Calculated properties

a (11-20)-oriented MgYCuP2 surface in P3m1, trigonal (thickness t = 8.0 Å) was studied in WC, where its calculated smallest direct gap equals 1.134 eV.
a (11-20)-oriented ScInSe2 surface in R-3m, rhombohedral (thickness t = 5.8 Å) was studied in TASK, where its calculated smallest direct gap equals 1.296 eV.
Within HSE06+D3(BJ), a 2D sheet of WSSe in Pm, monoclinic (4-layer) is found to have a calculated smallest direct gap of 1.930 eV and a hole mass (harmonic mean over directions) of 0.758 m_e. As measured, WSSe (alloy, P63/mmc) has an optical gap of 1.77 eV (1 layer, micro-photoluminescence peak).
Within HSE, a (110) slab of VCoAs (approximately 8 Å thick, indexed in the ordered unit cell, with Ir on the outermost Co sites) is found to have a calculated smallest direct gap of 0.655 eV.
Within GGA-PBEsol, MgCd2S2Te in P3m1 (remark: doubtful: the gap is so narrow that the bands may be crossed or inverted) is found to have a calculated smallest direct gap of 0.140 eV.
a (100)-oriented Ge3Si2C surface in I-4m2, tetragonal (hydrogen-terminated film, 3.7 Å thick) was studied in HSE, where its calculated smallest direct gap equals 1.808 eV.
a (010)-oriented Mg5CdS6 surface in C2/m, monoclinic (thickness t = 16.6 Å) was studied in r2SCAN+rVV10+SOC, where its calculated smallest direct gap equals 1.955 eV.
a (10-11)-oriented Sn3As2S6 surface in P-3, trigonal (thickness t = 13.2 Å) was studied in HISS, where its calculated smallest direct gap equals 2.083 eV.
NaLi2LaP2 in P-3m1, trigonal was studied in GGA-PBEsol, where its calculated smallest direct gap equals 1.070 eV.
Within HSE, a (11-20)-oriented Th2N2S surface in P-3m1, trigonal (thickness t = 15.9 Å) is found to have a calculated smallest direct gap of 2.339 eV.
Within HSE, a (010)-oriented CdZnSeTe surface in Cc, monoclinic (thickness t = 12.9 Å) is found to have a calculated smallest direct gap of 2.216 eV.
a (110)-oriented InGaNAs surface in Pmc21, orthorhombic (thickness t = 6.6 Å) was studied in HISS+SOC, where its calculated smallest direct gap equals 2.133 eV.
Within HSE, a (010)-oriented Cs2AgVS4 surface in Fddd, orthorhombic (thickness t = 10.5 Å) is found to have a calculated smallest direct gap of 1.813 eV.
Within HSE06+D3, a 2D sheet of Bi2Sb4STe8 in Cm, monoclinic (2-layer) is found to have a calculated smallest direct gap of 0.820 eV.
Within HISS, a (001)-oriented aragonite CaCO3 surface in Pnma, orthorhombic (thickness t = 7.9 Å) is found to have a calculated smallest direct gap of 6.335 eV.
Within HSE12s, YFBr2 in P63/mmc, hexagonal is found to have a calculated smallest direct gap of 5.219 eV.
a (10-10)-oriented FrKI2 surface in R-3m, rhombohedral (thickness t = 12.0 Å) was studied in mBEEF, where its calculated smallest direct gap equals 2.949 eV.
Within HSE06+D3, a sheet of H2Cd2O3 in P-3m1 (1 layer) is found to have a calculated smallest direct gap of 2.433 eV.
Within GW (G0W0 from PBEsol), a (010)-oriented InAl3P4 surface in Cm, monoclinic (thickness t = 5.9 Å) is found to have a calculated smallest direct gap of 2.559 eV.
a (001)-oriented Na5GaGe2 surface in P21/m, monoclinic (thickness t = 8.1 Å) was studied in HSE, where its calculated smallest direct gap equals 0.588 eV.
AcLaS4 in Cm, monoclinic was studied in HSE, where its calculated smallest direct gap equals 3.609 eV and its hole mass (harmonic mean over directions) equals 0.639 m_e.
Within TASK, a (100)-oriented InAl4P2As3 surface in Imm2, orthorhombic (thickness t = 6.0 Å) is found to have a calculated smallest direct gap of 1.214 eV.
a (110)-oriented Ba2Zr3O8 surface in C2/m, monoclinic (thickness t = 11.5 Å) was studied in HSE, where its calculated smallest direct gap equals 5.223 eV.
Within TM, a (11-20)-oriented CsAuF6 surface in R-3m, rhombohedral (thickness t = 8.1 Å) is found to have a calculated smallest direct gap of 2.865 eV.
Within HSEsol, a (110)-oriented Mg2Nb2O7 surface in C2/m, monoclinic (thickness t = 5.2 Å) is found to have a calculated smallest direct gap of 5.338 eV.
Within HISS, a (100)-oriented Fr2AsOF5 surface in I4mm, tetragonal (thickness t = 12.7 Å) is found to have a calculated smallest direct gap of 5.958 eV.
a (100)-oriented Zn2NBr surface in Pna21, orthorhombic (thickness t = 15.5 Å) was studied in HISS+SOC, where its calculated smallest direct gap equals 3.344 eV. As measured, bulk Zn2NBr (Pna21) has a band gap of 3.28 eV.
Within HSE, the (100) surface of Sn3O4 in Pbam (18.2 Å film) is found to have a calculated smallest direct gap of 1.583 eV.
Within r²SCAN, the (010) surface of Ca2SnSe4 in Pbam (5.8 Å film) is found to have a calculated smallest direct gap of 1.417 eV.
Within HSE06@PBE, a (010)-oriented AgBi2S3Cl surface in P21/m, monoclinic (thickness t = 7.9 Å) is found to have a calculated smallest direct gap of 1.887 eV.
a (100)-oriented Cd6S5Te surface in C2, monoclinic (thickness t = 18.9 Å) was studied in GGA-PBEsol, where its calculated smallest direct gap equals 1.103 eV.
Within optB86b-vdW, a (11-20) slab of CdInPSe (approximately 8 Å thick, indexed in the ordered unit cell, with Sb on the outermost P sites) is found to have a calculated smallest direct gap of 1.177 eV.